First-principles data

| Crystal | Symmetry | Functional | Atomic volume [Å^3/atom] | expt. |
|---|---|---|---|---|
| Mn₂GaO₄ | P4₁22, No. 91 | r2SCAN+U | 11.0 | - |
| YCrTiO₅ | Pbam, No. 55 | r2SCAN+U | 11.4 | - |
| Li2Fe2TiO5 | P1 | r2SCAN+U | 9.2 | - |
| Ba₃B₆O₁₁(OH)₂ | Pc, No. 7 | r2SCAN | 11.6 | volume = 11.55 Å³/atom (298 K, diffraction) |
| CsRe(PO₄)₂ | P3̄, No. 147 | r2SCAN | 15.8 | - |
| Y3ZnN | Pnma | r2SCAN | 21.3 | - |
| K₃NaNp₂Se₆ | C2/m, No. 12 | r2SCAN+rVV10 | 29.3 | - |
| NaMg₄As₃ | R3̄m, No. 166 | r2SCAN | 23.1 | - |
| Sr₂Cu₄SnAs₃ | P4̄m2, No. 115 | r2SCAN | 19.4 | - |
| Ta₃WRu | Cmcm, No. 63 | r2SCAN | 16.6 | - |
| Sc₃InCN | P3̄m1, No. 164 | r2SCAN | 16.0 | - |
| Sc₅Hf | C2/m, No. 12 | r2SCAN | 24.5 | - |
| K₂MoO₂S₂ | C2/c, No. 15 | r2SCAN+rVV10 | 22.4 | - |
| MnPd₆Al₅ | Cmmm, No. 65 | r2SCAN | 14.3 | - |
| SrLaPt₈B₂ | P6/mmm, No. 191 | r2SCAN | 16.6 | - |
| KLiZnCl₄ | P2₁/m, No. 11 | r2SCAN+rVV10 | 23.9 | - |
| Sc₆C₂O | Pnnm, No. 58 | r2SCAN | 16.4 | - |
| Sc₄FeRu₃ | I4/mmm, No. 139 | r2SCAN | 16.5 | - |
| BaPd₂F₁₁ | I4/mcm, No. 140 | r2SCAN | 16.6 | - |
| Rb₂MnZr₂Se₆ | C2/m, No. 12 | r2SCAN+rVV10 | 28.8 | - |
| Hf₄IrAg | P4/mmm, No. 123 | r2SCAN | 19.6 | - |
| CuAmF₆ | Fm3̄m, No. 225 | r2SCAN | 17.7 | - |
| Ba₂Ir₂Ge₂B | C2/m, No. 12 | r2SCAN | 23.5 | - |
| ScCu₆Au₆ | Immm, No. 71 | r2SCAN | 15.2 | - |
| Cs₃NaAu₂P₂ | Pm, No. 6 | r2SCAN+rVV10 | 31.9 | - |
| Ag₃OsBr₂Cl₆ | C2/m, No. 12 | r2SCAN+rVV10 | 24.0 | - |
| Sc₃ZnC | R3̄c, No. 167 | r2SCAN | 17.9 | - |
| TiNbCu₂Si₄ | P4mm, No. 99 | r2SCAN | 13.8 | - |
| NaFeCoAs₂ | I4̄m2, No. 119 | r2SCAN | 18.3 | - |
| C₁₃H₉Cu₂IN₄ | P2₁/m, No. 11 | r2SCAN+rVV10 | 10.6 | - |
| PbEuF₇ | P2₁, No. 4 | r2SCAN | 16.2 | - |
| ScMg₂Cu | Cmcm, No. 63 | r2SCAN | 19.6 | - |